Simulation summary

We ran HSE06 on Cu3Zn2Al in Cmmm and found that its volume per atom is 13.1 Å^3/atom. We ran optB86b-vdW on Co2PtNi2 in C2/m (remark: doubtful: it includes the strain energy of another functional's geometry) and found that its ΔEf is -0.04 eV/atom. When SrPbCu2O2Se2 in P3m1 is calculated with rVV10, the B0 is 60 GPa. When In2GaN3 in P-3m1 (-2% biaxial strain in the (0001) plane) is calculated with PET-OMat-S+D3(BJ) (machine-learned potential), the strain-induced change in total energy is 12.69 meV/atom and the direction-averaged in-plane stress σip (positive for tension) is -8.967 GPa. Experiment gives Cu2InGaTe4 (alloy, I-42d) a band gap of 1.27 eV (film, optical absorption). When Cu2InGaTe4 in I-4 is calculated with MS0, the theoretical minimum vertical band gap is 0.353 eV. When LiScAgAl in F-43m is calculated with mBEEF, the ΔEf is -0.42 eV/atom. We ran r2SCAN on Ta2Nb2AsSb3 in Pmm2 and found that its volume per atom is 20.3 Å^3/atom. We ran r2SCAN+SOC on Fr2SnCl4 in I4/mmm and found that its ΔEf is -1.77 eV/atom. We ran BEEF-vdW on CdSn2As2 in R-3m and found that its lowest q = 0 optical phonon frequency ν_opt (minus sign if imaginary) is 49.18 cm⁻¹. When KAgCu2Br4 in I222 is calculated with vdW-DF3-opt2, the mh* (harmonic average over directions) is 1.077 m_0. When Y2SeO5 in Aem2 is calculated with HSE06+D3(BJ), the volume per atom is 14.0 Å^3/atom. In the lab, unstrained BN (3-layer polytype, R3m) shows an optical gap of 5.95 eV (8 K, micro-photoluminescence). When r-BN in R3m (-1.5% strain applied along the [11-20] axis) is calculated with HSE06, the theoretical band-gap energy is 5.35 eV. When AlB3NAs3 in Pm is calculated with PBEsol, the electronic density of states near the Fermi level (within about 0.2 eV) is 0.235 states/eV per atom. We ran PBEsol on La4Ru4Si3Ge in I4mm (at 1 GPa) and found that its volume per atom is 20.7 Å^3/atom. We ran PBEsol on Cs2LaBiS4 in P2/m and found that its B0 is 41 GPa. We ran HISS on BaCaAuAg in F-43m and found that its C44 is 5.77 GPa, its ν (Hill average) is 0.373, its polycrystalline longitudinal elastic wave velocity vl is 2.531 km s⁻¹, its transverse acoustic velocity vT in polycrystalline form is 1.141 km s⁻¹ and its Debye temperature ΘD from the average sound velocity is 123.0 K. We ran r2SCAN on CsHS in P21/m (-0.5% biaxial strain parallel to (010)) and found that its lowest q = 0 optical phonon frequency ν_opt (minus sign if imaginary) is 21.38 cm⁻¹, its ε∞ (isotropic average) is 2.699 and its long-wavelength refractive index n∞ averaged over polarisation directions is 1.643. When Al6PAs5 in P3m1 is calculated with r2SCAN, the D_calc is 3.492 g/cm^3, the ⟨dNN⟩ is 2.434 Å, the unit-cell edge length a is 3.982 Å, the length of lattice vector c is 19.65 Å and the mean Al-site bond distance (CN = 4) is 2.445 Å. When Cd2PbS2Te in I-4m2 is calculated with LDA (remark: doubtful), the mh* (harmonic average over directions) is 0.568 m_0. We ran PBEsol on Ag2InGaTe4 in I-4 (at 8 GPa) and found that its volume per atom is 27.7 Å^3/atom. We ran DD-RSH-CAM on InPO2S2 in P1 (using the GaPO2S2 cell parameters) and found that its theoretical minimum vertical band gap is 5.146 eV. We ran LDA on Ti2TaNbCu8 in C2/m (+2% (010) biaxial strain, out-of-plane dimension fixed) and found that its electronic density of states near the Fermi level (within about 0.4 eV) is 0.470 states/eV per atom. When HgInAlTe4 in I-4 is calculated with HSE06, the theoretical band-gap energy is 1.52 eV. We ran LDA on Ca2SeH2 in I4/mmm (on the lattice of Sr2SeH2) and found that its lowest q = 0 optical phonon frequency ν_opt (minus sign if imaginary) is 51.13 cm⁻¹. We ran HSE06 on dolomite-type CdMgC2O6 in R-3 and found that its theoretical minimum vertical band gap is 6.432 eV. We ran rVV10 on SnCdSeTe in P63mc and found that its volume per atom is 34.5 Å^3/atom. When W7Ge in Pm-3 is calculated with HSE06, the electronic density of states near the Fermi level (within about 0.2 eV) is 0.385 states/eV per atom. We ran PBEsol on TiPtPd2 in P4/mmm and found that its volume per atom is 14.6 Å^3/atom. When Mg5SSe4 in I4/mmm (-1.5% biaxial strain in the (001) plane) is calculated with PBEsol (remark: without LO-TO splitting), the ω_max(Γ) is 307 cm⁻¹. We ran r2SCAN on HfZr5Rh4Cu2 in I4mm (+4.5% biaxial strain parallel to (110)) and found that its theoretical band-gap energy is 0.00 eV. When BaMgSe2 in P63/mmc is calculated with r2SCAN (remark: doubtful: two programs disagree under PBEsol), the electron band mass is 0.65 m_0. We ran MACE-MPA-0+D3(BJ) (machine-learned potential) on ZnHgWO4 in Cc and found that its Voigt–Reuss–Hill shear modulus is 25.80 GPa, its aggregate Young's modulus Y (VRH) is 66.10 GPa, its highest zone-center phonon frequency of the computed cell is 840.3 cm⁻¹, its enthalpy of mixing ΔH_mix from the C2/c end members Zn2WO4 and Hg2WO4 is -85.53 meV/atom, its ν (Hill average) is 0.281 and its polycrystalline longitudinal elastic wave velocity vl is 3.289 km s⁻¹.